DFT results

r2SCAN meta-GGA run on A15 Nb3Si (Pm-3n), dilute Pb solute finished: heat of solution of Pb = -0.12 eV, heat of solution of Pb at saturation = -0.07 eV, change of volume by one atom of Pb = 11.2 Å³
DD-RSH-CAM with spin-orbit coupling run on Zn2TaN3 (Cmc21) finished: theoretical band gap = 4.02 eV [measured: Zn2TaN3 (alloy, P63mc): band gap 2.4 eV (film, UV-Vis absorption)]
r2SCAN meta-GGA run on Cr3Al (P4/mmm) finished: formation energy = -0.09 eV per atom
r2SCAN meta-GGA run on TaLiTeO₆ (R3), (112̄3) surface (remark: may be polar) finished: surface energy = 1.43 J/m²
r2SCAN meta-GGA run on NiYC₂ (Amm2) finished: elongation of the equilibrium shape = 1.08, flatness of the equilibrium shape = 1.19, mean surface energy of the equilibrium shape = 1.564 J/m², formation energy of a 5 nm particle = -0.278 eV per atom, sphericity of the equilibrium shape = 0.89
r2SCAN meta-GGA run on NiLiN (P4/mmm) finished: largest atomic moment = 0.66 μB, magnetisation = 0.00 T, size of the spin polarisation at Fermi level = 0.00 %, lead of parallel spins over the best other order = -13 meV per magnetic atom
r2SCAN meta-GGA run on PtThSi (I4₁md), (112) surface finished: surface energy = 1.33 J/m²
r²SCAN+rVV10 run on BiSc₂Se (P6̄m2) finished: bulk modulus = 73 GPa